{"formula": "inverse trirutile V2WO6 (110) surface", "case": "3 O termination above V4W2O6, from the bulk band edges", "xc": "r²SCAN+U", "ionization potential [eV]": 6.09}
{"formula": "caesium cobaltinitrite (110) surface", "sg": "Fm-3", "case": "O (out of N2O) termination above 2 O, 2 N (out of N2O) and O, from the bulk band edges", "xc": "HSE06", "ionization potential [eV]": 7.89}
{"formula": "beta-ditin pyrophosphate (010) surface", "sg": "P-1", "case": "half a layer of O termination above Sn, from the bulk band edges", "xc": "r²SCAN", "ionization potential [eV]": 7.11}
{"formula": "RbLi6(BO3)2F (031) surface", "sg": "Pnma", "case": "0.5 F (out of Li2B2O2F) termination above half a layer of Rb, 0.5 Li (out of 2 Li), 1.5 Li (out of 2 Li), half a layer of Rb, O, LiO, O, Li2B2O2F0.5 (out of Li2B2O2F) and LiO, from the bulk band edges", "xc": "HSE06", "ionization potential [eV]": 6.09}
{"formula": "TaVO5", "sg": "P4/n", "case": "(001) surface, ending in O (out of 5 O) over Ta, 4 O (out of 5 O) and 2 V, from the bulk band edges", "xc": "r²SCAN", "ionization potential [eV]": 9.24}
{"formula": "dirubidium manganese tetrachloride (101) surface", "sg": "I4/mmm", "case": "half a layer of Cl termination above Rb, from the bulk band edges", "xc": "r²SCAN+U+rVV10", "ionization potential [eV]": 5.93}
{"formula": "Ge7Si25 (110) surface", "sg": "P1", "case": "Ge2Si6 termination above 8 Si, from the bulk band edges", "xc": "r²SCAN", "ionization potential [eV]": 4.92}
{"formula": "SrCa4O5 (101) surface", "sg": "C2/m", "case": "SrCa4O5 termination above SrCa4O5, from the bulk band edges", "xc": "r²SCAN", "ionization potential [eV]": 4.25}
{"formula": "Zn3Mn3O8 (001) surface", "sg": "C2/m", "case": "Mn termination above Zn, from the bulk band edges", "xc": "HSE06", "ionization potential [eV]": 2.81}
{"formula": "Mg2Ga2SeS4", "sg": "P-3m1", "case": "(0001) surface, ending in S over Ga, from the bulk band edges", "xc": "HSE06", "ionization potential [eV]": 5.28}
{"formula": "AgCuHgSiSe4", "sg": "I-4", "case": "(103) surface, ending in Se over Si, from the bulk band edges", "xc": "HSE06", "ionization potential [eV]": 5.80}
{"formula": "barium magnesium tetrafluoride (110) surface", "sg": "Cmc21", "case": "F termination above Ba, from the bulk band edges", "xc": "HSE06", "ionization potential [eV]": 8.52}
{"formula": "LaMnSbO (110) surface", "sg": "P4/nmm", "case": "half a layer of MnO termination above LaSb, from the bulk band edges", "xc": "HSE06", "ionization potential [eV]": 4.06}
{"formula": "GeVO4 (110) surface", "sg": "Cmmm", "case": "O termination above V, from the bulk band edges", "xc": "HSE06", "ionization potential [eV]": 8.02}
{"formula": "MoO(PO4)", "sg": "P4/n", "case": "(001) face, O termination above Mo and 4 O, from the bulk band edges", "xc": "HSE06", "ionization potential [eV]": 7.52}
{"formula": "Ge2SeS (012) surface", "sg": "Pmc21", "case": "Se termination above S and Ge, from the bulk band edges", "xc": "HSE06", "ionization potential [eV]": 5.37, "observed": "Ge2SeS (alloy, Pnma): ionisation energy 5.6 eV (XPS)"}
{"formula": "Ga2Ge2O7 (010) surface", "sg": "P21/c", "case": "O termination above O and Ga, from the bulk band edges", "xc": "HSE06", "ionization potential [eV]": 9.09}
{"formula": "AgMg2AlS4 (001) surface", "sg": "I-42m", "case": "half a layer of Mg termination above 2 S, from the bulk band edges", "xc": "r²SCAN", "ionization potential [eV]": 7.25}
{"formula": "La4MnOS6 (10-10) surface", "sg": "P63mc", "case": "half a layer of Mn termination above S, from the bulk band edges", "xc": "r²SCAN", "ionization potential [eV]": 5.56}
{"formula": "molybdenum sulfoselenide (0001) surface", "sg": "P-3m1", "case": "Se termination above Mo, from the bulk band edges", "xc": "HSE06", "ionization potential [eV]": 4.99}
{"formula": "marcasite-type iron diselenide (101) surface", "case": "Se termination above Fe, from the bulk band edges", "xc": "r²SCAN", "ionization potential [eV]": 4.97}
{"formula": "Ca3Cu2O5 (001) surface", "sg": "Immm", "case": "O termination above Ca, from the bulk band edges", "xc": "HSE06", "ionization potential [eV]": 4.72}
{"formula": "BaCu(SeO3)2 (100) surface", "sg": "Pmn21", "case": "Se termination above O, from the bulk band edges", "xc": "HSE06", "ionization potential [eV]": 6.19}
{"formula": "Cd3ZnS4 (100) surface", "sg": "P-43m", "case": "half a layer of Cd termination above 2 S, from the bulk band edges", "xc": "r²SCAN", "ionization potential [eV]": 5.76}